DFT results

crystal & symmetry & system & functional & remark & theoretical band gap [eV] & lab value \\
\hline
Ti₆AuGa₅ & Immm & - & HSE06 & - & 0.0 & - \\
Rh₂Ni₃ & - & (001) film, about 13 Å thick ({110} on the underlying cubic axes), with Pt for the outermost Ni & HSE06 & - & 0.0 & - \\
Ba₄SrMg₃Si₄ & Pm & - & optB88-vdW & doubtful: the gap is so narrow that the bands may be crossed or inverted & 0.1 & - \\
NbPdGa & I4mm & (110) surface plane, 12.3 Å film & HISS & - & 0.0 & - \\
Ir₃RhIn₄ & I4/mmm & (100) surface plane, 11.4 Å film & r2SCAN+SOC & - & 0.0 & - \\
Ti₂CoZn & P4/mmm & (110) surface plane, 6.3 Å film & PBEsol & - & 0.0 & - \\
Rb3HCl2 & - & (11-20) film, about 9 Å thick ({110} on the underlying cubic axes), with K for the outermost Rb & HSEsol & - & 3.7 & - \\
Na₄HgP₂ & R3̄m & (112̄0) surface plane, 5.0 Å film & HSE06@PBE & - & 1.3 & - \\
TaVCr₂W₂Mo₂ & P4̄m2 & - & vdW-DF-cx & - & 0.0 & - \\
HfRuSi & Pnma & (100) surface plane, 15.9 Å film & HSE06 & - & 0.0 & - \\
VIr₂Se₆ & C2/m & - & PBEsol+DMFT & - & 0.0 & - \\
BeAg2SnS4 & I-4 & - & r2SCAN & - & 1.4 & - \\
ScCuOS & P4/nmm & (101) surface plane, 16.5 Å film & LDA & doubtful: the cells may differ in a second way, such as a distortion that only some of them made, so their differences needn't come from the stated change & 1.3 & - \\
Sc₂AuGa₃ & P3m1 & - & r2SCAN & - & 0.0 & - \\
Pd2Zn3Al2 & C2/m & (100) surface, 8.7 Å film & PBEsol & - & 0.0 & - \\
InHfZr₄N₄ & Cm & - & BEEF-vdW & - & 0.0 & - \\
AgInBi & Immm & (100) surface plane, 8.3 Å film & HSE03 & - & 0.0 & - \\
Sr2GaSbP & P21/m & (010) surface, 8.8 Å film & HSE12 & - & 1.4 & - \\
ZnBr₂ & I4̄2d & (110) surface plane, 6.1 Å film & SOGGA & - & 3.3 & - \\
Ge2Si5 & C2/m & - & MVS & - & 0.9 & - \\
PbAt₂ & R3̄m & sheet, 1 layer & r2SCAN+rVV10+SOC & - & 1.2 & - \\
Mo & - & (001) film, about 8 Å thick, with Nb for the outermost Mo & HSE12s & - & 0.0 & - \\
BaAgF5 & P-1 & (001) surface, 7.6 Å film & HISS & - & 4.4 & - \\
Pb₂MoO₅ & I4mm & - & BEEF-vdW & - & 2.3 & Pb2MoO5 (C2/m): band gap = 4.25 eV (single crystal, optical absorption edge) \\
LaOBr & P4/nmm & (100) surface, 12.3 Å film & r2SCAN & - & 4.4 & bulk LaOBr (P4/nmm): optical gap = 5.35 eV (powder, diffuse reflectance edge) \\
PdNb₂Te₆ & C2/m & - & HISS & - & 0.0 & - \\
YCu₂Si₂ & - & (100) film, about 8 Å thick, with Au for the outermost Cu & PBEsol & - & 0.0 & - \\
CoMg₂In₂ & P4/mmm & - & LAK & - & 0.0 & - \\
ZrAuGa & P6₃mc & (112̄0) surface plane, 4.4 Å film & HSE03 & - & 0.0 & - \\
In4GaP5 & I-4 & (100) surface, 13.7 Å film & GW (G0W0@PBEsol) & - & 1.8 & bulk Ga0.2In0.8P (alloy, F-43m): band gap = 1.54 eV (single crystal, 300 K, direct, absorption) \\
Au₂Ag₃ & - & (100) film, about 10 Å thick, with Zn for the outermost Ag & HSEsol & - & 0.0 & - \\
Au2GeBi2 & P-1 & - & HSE12s & - & 0.0 & - \\